DFT results

* ordered Cd0.5Zn0.5S (space group P3m1, No. 156): DFT (r2SCAN) hydrostatic pressure coefficient of the energy gap 36.6 meV/GPa, calculated ∂Eg/∂(ln V) -2.42 eV, calculated derivative of the smallest direct gap with respect to ln V -2.42 eV, bulk modulus B 66.2 GPa [observed: Cd0.5Zn0.5S (alloy): pressure slope of the gap = 53 meV/GPa]
* Pb3Zn3V2TeO14 (space group P321, No. 150): DFT (r2SCAN) hydrostatic pressure coefficient of the energy gap -36.0 meV/GPa, calculated ∂Eg/∂(ln V) 2.37 eV, bulk modulus B 65.9 GPa
* Cu2HgO4 (space group I41/amd, No. 141): DFT (r2SCAN) hydrostatic pressure coefficient of the energy gap -24.9 meV/GPa, calculated ∂Eg/∂(ln V) 1.49 eV, calculated derivative of the smallest direct gap with respect to ln V 0.98 eV, bulk modulus B 59.7 GPa
* MnIn(BO3)2 (space group P-1, No. 2): r2SCAN+U hydrostatic pressure coefficient of the energy gap -2.2 meV/GPa, calculated ∂Eg/∂(ln V) 0.34 eV, calculated derivative of the smallest direct gap with respect to ln V 0.30 eV, volume scaling exponent of the magnetic moment 0.29, bulk modulus B 157 GPa
* BaRe2O8·H2O (space group P-1, No. 2): DFT (r2SCAN) hydrostatic pressure coefficient of the energy gap -73.9 meV/GPa, calculated ∂Eg/∂(ln V) 1.81 eV, bulk modulus B 24.5 GPa
* V2MoSe4S2 (space group P3m1): r2SCAN+rVV10 hydrostatic pressure coefficient of the energy gap -77.2 meV/GPa, calculated ∂Eg/∂(ln V) 2.50 eV, calculated derivative of the smallest direct gap with respect to ln V -0.88 eV, volume scaling exponent of the magnetic moment 0.39, bulk modulus B 32.4 GPa
* ordered Sr0.5Ca2.5P2 (space group C2/m, No. 12): r2SCAN+rVV10 hydrostatic pressure coefficient of the energy gap -232 meV/GPa, calculated ∂Eg/∂(ln V) 7.10 eV, bulk modulus B 30.6 GPa
* Cs3V5O14 (space group P31m, No. 157): DFT (r2SCAN) hydrostatic pressure coefficient of the energy gap 22.0 meV/GPa, calculated ∂Eg/∂(ln V) -0.65 eV, calculated derivative of the smallest direct gap with respect to ln V -0.51 eV, bulk modulus B 29.6 GPa
* AgTiF6 (space group C2/m): r2SCAN+rVV10 hydrostatic pressure coefficient of the energy gap 126 meV/GPa, calculated ∂Eg/∂(ln V) -1.84 eV, volume scaling exponent of the magnetic moment -0.01, bulk modulus B 14.6 GPa
* arsenopyrite-type RuSbTe (space group P21/c, No. 14): DFT (r2SCAN) hydrostatic pressure coefficient of the energy gap 9.9 meV/GPa, calculated ∂Eg/∂(ln V) -1.16 eV, calculated derivative of the smallest direct gap with respect to ln V -0.86 eV, bulk modulus B 118 GPa
* AgCoF3 (space group C2/m, No. 12): r2SCAN+U hydrostatic pressure coefficient of the energy gap -7.8 meV/GPa, calculated ∂Eg/∂(ln V) 0.46 eV, volume scaling exponent of the magnetic moment 0.04, bulk modulus B 58.3 GPa
* pseudowollastonite-type strontium metagermanate: DFT (r2SCAN) hydrostatic pressure coefficient of the energy gap 24.6 meV/GPa, calculated ∂Eg/∂(ln V) -1.69 eV, calculated derivative of the smallest direct gap with respect to ln V -1.48 eV, bulk modulus B 68.5 GPa [observed: SrGeO3 (Pm-3m): bulk modulus = 203 GPa (powder, synchrotron X-ray diffraction at 22-55 GPa)]